{"formula": "ZnIn2Se4", "sg": "I-4", "case": "Cd substituting for In (site 1 of 2), under +0.75% of biaxial strain in the (001) plane, 25% Cd", "xc": "PBEsol", "a [angstrom]": 5.718, "c-axis length [angstrom]": 11.23, "average distance from the dopant site to its 4 nearest neighbors [angstrom]": 2.620, "volumetric strain based on volume per atom [%]": -1.547}
{"formula": "tetragonal AlGaIn2N4", "sg": "I-4", "case": "+1.5% biaxial strain in the (001) plane", "xc": "PBEsol", "a [angstrom]": 4.803, "c-axis length [angstrom]": 9.099}
{"formula": "C54 TiSi2", "sg": "Fddd", "xc": "PBEsol", "a [angstrom]": 4.758, "unit-cell parameter b [angstrom]": 8.177, "c-axis length [angstrom]": 8.505, "calculated density [g/cc]": 4.177, "mean distance to the closest neighbouring atom [angstrom]": 2.523, "smallest interatomic separation [angstrom]": 2.517, "experiment": "a = 4.8, b = 8.27, c = 8.55 Å (quoted from Rosenkranz and Frommeyer, on the paper's own axes), density 4.07 g/cm³"}
{"formula": "trigonal HgS3Se3Zn5", "sg": "P3m1", "xc": "PBEsol", "a [angstrom]": 3.945, "c-axis length [angstrom]": 19.42}